DFT results

AlC$_{2}$RuTi$_{4}$ (space group P$\bar{6}$m2), using the Zr$_{4}$RuAlC$_{2}$ cell parameters / DFT-LDA / density of states N(E) averaged over approximately E$_{F}$ ± 0.2 eV: 0.707 states/eV per atom
PdPtSrZn (space group R3m) / BEEF-vdW / density of states N(E) averaged over approximately E$_{F}$ ± 0.2 eV: 0.339 states/eV per atom / mean Fermi speed: 6.515 10⁵ m/s
Ni$_{5}$PtSn$_{2}$ (space group I4/mmm) / r2SCAN meta-GGA (remark: doubtful) / basal-plane resistivity due to electron-phonon scattering at 300 K: 35.30 μΩ cm / phonon contribution to the c-axis resistivity at 300 K: 33.33 μΩ cm / dimensionless electron–phonon coupling λ$_{el}$-ph: 0.098 / electron mean free path at 300 K: 10.58 nm
B2 potassium hydride / SevenNet-l3i5+D3(BJ) (machine-learned potential) (remark: without LO-TO splitting) / highest optical phonon frequency at Γ: 370 1/cm
CdNa$_{2}$SnTe$_{4}$ (space group I$\bar{4}$) / PET-MAD-S 1.6+D3(BJ) (machine-learned potential) (remark: doubtful: it relaxed to a cell whose proportions differ from the given one's by over 8%) / volume per atom: 36.7 Å³/atom
BiF$_{6}$NO$_{2}$ (space group Cmmm), pressure: 3 GPa / HSE06+D3 / unit-cell edge length b: 6.665 Å / lattice parameter c: 5.656 Å / calculated density: 4.742 g/cm^3 / mean NN distance: 1.726 Å / shortest Bi–neighbor distance in the first coordination shell: 1.975 Å / distance from Bi to its farthest first-shell neighbor: 1.994 Å
AsCu$_{3}$S$_{4}$ (space group P$\bar{4}$3m), uniaxial strain ∥ [110]: +2% / HSE06 hybrid DFT (remark: doubtful) / calculated smallest valence-to-conduction band gap at the same k-point: 0.824 eV; vs measured: unstrained AsCu3S4 (Pmn21): smallest direct gap = 1.44 eV (optical and photocurrent spectra)
Al$_{3}$GaIn$_{2}$P$_{6}$ (space group C222) / DFT (PBEsol) / harmonic average of the effective mass of holes over crystal directions: 0.264 m0 / G$_{Hill}$: 41.16 GPa / aggregate Young's modulus Y (VRH): 105.3 GPa / isotropic Poisson ratio (VRH): 0.279 / Vickers hardness predicted by an empirical model: 6.215 GPa
Ni$_{4}$PtTi (space group F$\bar{4}$3m) / EAM (force field) / G$_{Hill}$: 73.65 GPa / aggregate Young's modulus Y (VRH): 195.4 GPa / c$_{11}$: 270.8 GPa / c$_{12}$: 146.8 GPa / c$_{44}$: 82.64 GPa / isotropic Poisson ratio (VRH): 0.327
Al$_{3}$AsP$_{2}$ (space group P3m1), pressure: 3 GPa / HSE06+BSE / refractive index n at 589 nm with electron-hole interaction: 3.147
GeNb$_{3}$V$_{2}$ (space group Cmmm) / PET-MAD-S 1.6 (machine-learned potential) / volume per atom: 15.9 Å³/atom
Sb$_{2}$SnTe$_{4}$ (space group R$\bar{3}$m), uniaxial strain ∥ [1$\bar{1}$00]: -0.5% / HSE06 hybrid DFT / calculated E$_{g}$: 0.54 eV